BaCaBiF₇ in P2₁/c by HSE => theoretical band gap 7.00 eV
Sb₄Se₃S₃ in Pmc2₁ by HSE => theoretical band gap 1.49 eV; vs experiment: Sb4Se3S3 (alloy, Pnma): band gap = 1.33 eV (nanostructure, optical absorption)